Simulation summary

PBE run on Bi2Te3-type diindium tritelluride finished: density of states N(E) averaged over approximately EF ± 0.2 eV = 0.259 states/eV per atom
SevenNet-l3i5 (machine-learned potential) run on InGa5Al2P8 in I-4 finished: V/N = 21.5 Å³/atom
r²SCAN+rVV10 run on ThOSe in P4/nmm, (100) surface, 8.0 Å film finished: ionization potential = 4.88 eV
r²SCAN+D3(BJ)-ATM run on In4AlN2Sb3 in R3m, rhombohedral (remark: doubtful: it includes the strain energy of another functional's geometry) finished: formation energy per atom = 0.17 eV per atom
MACE-MPA-0+D3(BJ) (machine-learned potential) run on LiYS2 in R-3m, rhombohedral, Cu_i (q = 0) center, 28 atoms per supercell, pure elements as reference finished: E_form = 1.20 eV
PBE run on rutile-type zirconium oxide in P42/mnm, tetragonal, (001)-oriented surface, film thickness 8.1 Å finished: calculated min. direct gap = 3.085 eV [experiment: bulk ZrO2 (monoclinic, P21/c): smallest direct gap = 5.3 eV (electron energy loss spectroscopy)]
PBE run on GeC3Si6 in Cm finished: V/N = 14.5 Å³/atom
PBEsol run on PtNiSi2 in Pmn21, orthorhombic finished: density of states N(E) averaged over approximately EF ± 0.4 eV = 0.282 states/eV per atom